Q: What does DFT-r2SCAN give for InYSbAsO8 (space group I-4m2)?
A: The CBM effective mass is 0.34 m_0.

In experiments on Ir (phase not stated), the band gap is 0 eV (metallic, no gap).
Task: estimate the HSE12 result for Ir (space group I4/mmm).
Answer: calculated band gap 0.00 eV

Q: What does r²SCAN+rVV10 give for In4SnTe7 (space group P-3m1)?
A: The calculated band gap is 0.00 eV.

Q: What does DFT (LDA) give for BiOI (space group C2/m) (remark: doubtful: it includes the strain energy of another functional's geometry)?
A: The heat of formation is -1.20 eV per atom.

Q: What does DFT-HSE06 give for InAl4PSb4 (space group R3m) (on the lattice of GaAl4PSb4)?
A: The calculated band gap is 0.38 eV.

Task: estimate the r²SCAN+SOC result for Zn2C (space group P63/mmc).
Answer: calculated band gap 0.00 eV

In the lab, Pd (Fm-3m) shows a volume of 14.71 Å³/atom (diffraction).
Q: What does rSCAN give for fcc Pd?
A: The V/N is 14.9 Å^3/atom.

Task: estimate the DD-r²SCANH result for SnMg2S3O (space group Cm) ([001], [010] shear strain component = +5.4%).
Answer: calculated lowest direct bandgap 1.974 eV

In experiments on unstrained MgMoN2 (P63/mmc), the volume is 9.68 Å³/atom (298 K, diffraction).
Q: What does DFT-PBEsol give for MgMoN2 (space group P63/mmc) (+3% biaxial strain in the (10-10) plane)?
A: The V/N is 10.0 Å^3/atom.

Q: What does PET-OMat-S (machine-learned potential) give for Al2NiPd3La2 (space group P3m1)?
A: The softest optical mode frequency at q = 0 (negative if unstable) is 53.19 cm⁻¹.

Task: estimate the DFT-HSE06 result for IrAuO2 (space group P63/mmc).
Answer: calculated band gap 1.97 eV

Task: estimate the DFT-r2SCAN result for NiIr2 (space group Immm).
Answer: calculated band gap 0.00 eV

Q: What does PBEsol+DMFT give for Pt3Pd (space group I4/mmm)?
A: The maximum PM-phase persistent d-shell moment is 0.079 μB, the instantaneous d-shell moment (maximum over sites) is 0.788 μB and the m*/m_band is 1.027.

Task: estimate the PET-MAD-S 1.6 (machine-learned potential) result for AlIn2As3 (space group P-3m1).
Answer: bulk modulus B 70 GPa

Task: estimate the DFT-r2SCAN result for Cu2Ni3Ti (space group P4/mmm).
Answer: D_calc 8.344 g/cm^3, average nearest-neighbor distance 2.476 angstrom, a-axis length 2.992 angstrom, unit-cell edge length c 7.803 angstrom and average distance from the Cu site to its 12 nearest neighbors 2.577 angstrom

Task: estimate the DFT-HSE06 result for MnBaAs (space group P4/nmm) (cell parameters taken from BaMnP) (remark: doubtful; without LO-TO splitting).
Answer: top zone-centre optical mode 279 cm⁻¹

Task: estimate the DFT-HSE06 result for Be2SnSiAs4 (space group I-4) (+1.6% biaxial strain in the (110) plane, other dimensions held).
Answer: average nearest-neighbor distance 2.337 angstrom, minimum distance from Si to its nearest neighbors 2.394 angstrom and distance from Si to its farthest first-shell neighbor 2.405 angstrom

Task: estimate the r²SCAN+rVV10 result for PdAu (space group Pmma) (cell parameters taken from AuAg).
Answer: electronic density of states near the Fermi level (within about 0.4 eV) 0.824 states/eV per atom

Task: estimate the DFT-PBEsol result for MgZrIrTl (space group F-43m) (remark: doubtful).
Answer: ⟨ε∞⟩ 22.46, direction-averaged lattice contribution to the thermal conductivity at room temperature 3.400 W/(m K), average κL at room temperature (isotopically pure) 3.414 W/(m K) and long-wavelength index of refraction (isotropic average) 4.739

Q: What does MVS give for IrPt2Sn (space group P4/mmm)?
A: The electronic density of states near the Fermi level (within about 0.2 eV) is 0.540 states/eV per atom and the mean Fermi velocity ⟨vF⟩ is 3.132 10⁵ m/s.

Q: What does DFT-HSE06 give for Nb2Pd3O8 (space group P-1)?
A: The heat of formation is -1.62 eV per atom.

Q: What does DFT-PBEsol give for GaHf4PC2 (space group P-6m2)?
A: The V/N is 15.4 Å^3/atom.

Q: What does DFT-PBEsol give for LiK2BiF6 (space group R-3) (remark: doubtful)?
A: The CBM effective mass is 1.74 m_0.

Task: estimate the DFT-r2SCAN result for SnInNb (space group Cmcm).
Answer: softest optical mode frequency at q = 0 (negative if unstable) 68.94 cm⁻¹

Q: What does DFT-PBEsol give for AgPt7 (space group Fm-3m)?
A: The heat of formation is 0.00 eV per atom.

Q: What does DFT (LDA) give for CuWTi2 (space group Fm-3m)?
A: The heat of formation is -0.06 eV per atom.

Task: estimate the DFT-PBEsol result for Cd2PbRb2Te4 (space group C2/m).
Answer: V/N 35.8 Å^3/atom

Q: What does HSE06+D3(BJ) give for Ca3Sb2S4Te2 (space group R-3m) ((0001) biaxial strain, ε = -0.75%)?
A: The V/N is 24.6 Å^3/atom.

Q: What does DFT (LDA) give for LiNa2Sb (space group P63/mmc)?
A: The V/N is 24.2 Å^3/atom.

Task: estimate the DFT-r2SCAN result for Pt3Nb (space group P4/mmm).
Answer: calculated band gap 0.00 eV

Q: What does DFT-HSE06 give for Sc3Sb2Se (space group P-3m1) (remark: doubtful: it includes the strain energy of another functional's geometry)?
A: The heat of formation is -1.34 eV per atom.

Task: estimate the DFT-PBEsol result for ReRb2CsO4 (space group I-4) ((001) biaxial strain, ε = +2.4%).
Answer: strain energy 3.834 meV atom⁻¹ and mean in-plane stress (negative in compression) 1.183 GPa